Crystal, Space group, Case, Theory, Mean atomic volume [Å³ per atom], observed
Zr₄AuGaN₂, "P6̄m2, #187", -, r²SCAN, 16.3, -
VNbP₂, "P3̄m1, #164", -, r²SCAN-L, 14.8, -
beta-silicon nitride, "P6₃/m, #176", at p = 3 GPa, GFN1-xTB (tight binding), 11.2, "Si3N4 (P63/m) at ambient pressure: volume 10.39 Å³/atom (150 K, diffraction)"
Ag₂CuGeS₄, "I4̄, #82", -, HSE, 21.0, -
NbMo₅PtAg, "Pmm2, #25", -, r²SCAN, 15.9, -
Ti3Fe3Ir3InGa2, Imm2, -, HSE, 13.7, -
ordered Mg₀.₈Zn₀.₂S₀.₄Te₀.₄Se₀.₂, "Cm, #8", -, MACE-MPA-0 (machine-learned potential), 27.4, -
orthorhombic perovskite lanthanum gallate, -, +0.75% biaxial strain parallel to (001), CHGNet 0.3.0+D3(BJ) (machine-learned potential), 12.1, unstrained LaGaO3 (Pnma): volume 11.78 Å³/atom (diffraction)
CaMgAgAuGa, "C222₁, #20", -, HSE, 21.9, -
RbLiMgSe2, I-4m2, -, PET-OMAD-S (machine-learned potential), 25.5, -
TiTeSe₂S₂, "P1̄, #2", +3.6% biaxial strain parallel to (100), LDA, 23.3, -
Y3Ag2, Cmmm, -, r²SCAN+SOC, 26.7, -